Simulation summary

tetragonal ScZrIn (100) (space group I4mm, No. 107), 4.9 Å thick film; r2SCAN+D3(BJ); density of states within about 0.2 eV of the Fermi energy: 1.292 states/eV per atom
NaMnSi$_{2}$O$_{6}$ pyroxene; DFT (r2SCAN); lattice constant a: 9.516 Å; unit cell dimension b: 8.605 Å; lattice parameter c: 5.367 Å; ρ: 3.601 g cm⁻³; mean distance to the closest neighbouring atom: 1.716 Å; ∠(a, c) of the conventional cell: 105.0 degrees [expt.: a = 9.513, b = 8.621, c = 5.354 Å (295 K, on the paper's own axes), density 3.61 g/cm³ (namansilite (pyroxene))]
Mo2S3Te (space group Pmc21), sheet, 1 layer; HSE06+BSE; E$_{b}$^exc of the direct-exciton ground state: 0.500 eV; energy of the first bright exciton: 1.507 eV
orthorhombic MgNiIn (space group Pnma, No. 62); DFT (PBEsol); compression modulus: 72 GPa
cubic BaGd$_{2}$O$_{4}$ (space group Fd$\bar{3}$m, No. 227), neutral point defect $\mathrm{Ba_{i}}$, 28-atom supercell; DFT (PBEsol) (remark: doubtful); net spin magnetic moment per cell: 55.88 μB; largest single-site spin moment (m$_{max}$): 6.820 μB
tetragonal HfTi$_{2}$Ge$_{2}$ (space group P4/mbm, No. 127), neutral point defect $\mathrm{C_{i}}$, 30-atom supercell; HISS; density of states within about 0.4 eV of the Fermi energy: 0.425 states/eV per atom
rhombohedral CsNiF$_{3}$ (space group R3m, No. 160); r2SCAN+rVV10; largest single-site spin moment (m$_{max}$): 1.738 μB [expt.: CsNiF3 (P63/mmc): ordered moment 2.26 μB (for Ni, neutron diffraction)]
ordered Cd$_{0.5}$Hg$_{0.5}$Te, (001) film, around 12 Å in thickness, indices relative to the ordered structure's axes; DFT (PBEsol); VBM depth below vacuum: 4.8 eV
trigonal CaMgCu$_{2}$P$_{2}$ (11$\bar{2}$0) (space group P$\bar{3}$m1, No. 164), 7.9 Å thick film; DFT (r2SCAN); mean distance to the closest neighbouring atom: 2.454 Å; film thickness t from the outermost nuclear positions: 6.053 Å; minimum interatomic distance: 2.297 Å
cubic Rb$_{2}$CaZnF$_{6}$ (space group Fm$\bar{3}$m, No. 225), point defect $\mathrm{S_{F}}$, sublattice concentration 1/24; hybrid DFT (HSE06) (remark: doubtful: it includes the strain energy of another functional's geometry); substitution energy: 6.0 eV
CsTaAs2O8 (space group C2/m); r2SCAN+rVV10 (remark: doubtful); hole eff. mass (directional harmonic avg.): 2.269 m_e
rhombohedral V$_{3}$N$_{2}$ (space group R$\bar{3}$c, No. 167), neutral point defect $\mathrm{N_{i}}$, in the vanadium-rich limit, using a cell of 40 atoms; AM05 (remark: doubtful: it includes the strain energy of another functional's geometry); defect formation enthalpy ΔH$_{f}$: 2.2 eV
monoclinic ordered InAs$_{0.25}$Sb$_{0.75}$ (space group Pm, No. 6), neutral point defect $\mathrm{v_{Sb}}$ (site 1 of 3), 32-atom supercell, referenced to the pure elements; DFT (PBEsol); defect formation enthalpy ΔH$_{f}$: 2.1 eV
tetragonal V$_{8}$Ir (100) (space group I4/mmm, No. 139), 17.8 Å thick film; r2SCAN+SOC; work function φ: 4.0 eV
Ca2CoSn8 (space group P4/mmm), neutral Sn vacancy (site 2 of 3), 33-atom cell; vdW-DF3-opt1; density of states within about 0.4 eV of the Fermi energy: 0.521 states/eV per atom
delafossite CuInO2 (space group R-3m), Ti substituting for Cu, 1 in 7; AM05 (remark: doubtful: the moment doesn't fit the electron count, so bands are partly filled on this k-mesh); calculated largest eigenvalue gap in the neighborhood of the Fermi level: 0.263 eV; calculated E$_{LUMO}$ − E$_{HOMO}$: 0.000 eV
tetragonal BaAu$_{2}$GaSi (100) (space group P4/nmm, No. 129), 9.1 Å thick film; MACE-MPA-0 (machine-learned potential); surface energy: 0.6 J/m^2
rhombohedral Sr$_{2}$Rh$_{3}$Zn (space group R$\bar{3}$m, No. 166), neutral point defect $\mathrm{v_{Zn}}$, 24-atom supercell; DFT (r2SCAN); average outward displacement of the defect's nearest neighbors: 0.080 Å; maximum displacement of a host atom from its unrelaxed position: 0.127 Å
TlCl (space group Fm-3m), (001) surface, 12.7 Å film; DFT (r2SCAN); surface energy: 0.1 J/m^2
tetragonal Hf$_{5}$Mn$_{4}$Ga (110) (space group P4/mmm, No. 123), 6.7 Å thick film; BLYP; work function φ: 3.5 eV
Pd6AuIn8 (space group R-3), (11-20) surface, 7.8 Å film; r2SCAN+SOC (remark: doubtful: it includes the strain energy of another functional's geometry); surface energy: 1.1 J/m^2
trigonal Fr$_{3}$TeSe (space group P3, No. 143), point defect $\mathrm{Cl_{Se}}$, sublattice concentration 1/6; DFT (r2SCAN) (remark: doubtful); substitution energy: -1.1 eV
triclinic Y$_{6}$Sb$_{2}$AsTe$_{3}$ (space group P$\bar{1}$, No. 2), neutral point defect $\mathrm{v_{Te}}$ (site 2 of 2), 36-atom supercell, referenced to the pure elements; WC (remark: doubtful: it includes the strain energy of another functional's geometry); defect formation enthalpy ΔH$_{f}$: 4.1 eV
triclinic Cs$_{6}$Na$_{3}$Ir$_{3}$O$_{2}$Cl$_{16}$ (space group P1, No. 1), middle pair; DFT (LDA); net spin magnetic moment per cell: 2 μB; largest single-site spin moment (m$_{max}$): 0.513 μB
hexagonal MnCoGe (10$\bar{1}$0) (space group P$\bar{6}$2m, No. 189), 21.0 Å thick film; DFT (PBEsol); mean distance to the closest neighbouring atom: 2.376 Å; film thickness t from the outermost nuclear positions: 19.70 Å; minimum interatomic distance: 2.284 Å
trigonal ordered Ba$_{0.5}$Sr$_{0.5}$ZnSn (space group P$\bar{3}$m1, No. 164), neutral point defect $\mathrm{v_{Sn}}$, 24-atom supercell; DFT (r2SCAN); density of states within about 0.4 eV of the Fermi energy: 0.370 states/eV per atom
rhombohedral LiCa$_{2}$AgCl$_{6}$ (space group R3, No. 146); DFT (r2SCAN); calculated largest eigenvalue gap in the neighborhood of the Fermi level: 4.303 eV; calculated E$_{LUMO}$ − E$_{HOMO}$: 4.303 eV
tetragonal Ta$_{3}$B$_{2}$ (101) (space group P4/mbm, No. 127), 4.3 Å thick film; DFT (PBEsol); density of states within about 0.2 eV of the Fermi energy: 0.667 states/eV per atom
tetragonal YZr$_{2}$N$_{3}$ (001) (space group I4/mmm, No. 139), 13.9 Å thick film; DFT (r2SCAN); density of states within about 0.2 eV of the Fermi energy: 0.255 states/eV per atom
RbTeF$_{6}$, (11-20) film, around 8 Å in thickness, indices relative to the ordered structure's axes; DFT (PBEsol) (remark: doubtful: the average over energy may be far from the value at the Fermi level itself, and can even change the other way); density of states within about 0.2 eV of the Fermi energy: 0.636 states/eV per atom
Ba2LaRuO6 (space group #148), point defect Co(i)^{0}, 30-site supercell; DFT (r2SCAN) (remark: not the ground state); net spin magnetic moment per cell: 8 μB; largest single-site spin moment (m$_{max}$): 1.554 μB
4H-SiC, point defect $\mathrm{Au_{Si}}$ (site 2 of 2), sublattice concentration 1/16; DFT (r2SCAN); calculated largest eigenvalue gap in the neighborhood of the Fermi level: 0.988 eV; calculated E$_{LUMO}$ − E$_{HOMO}$: 0.000 eV [expt.: undoped SiC (4H, P63mc): band gap 3.26 eV (below 5 K)]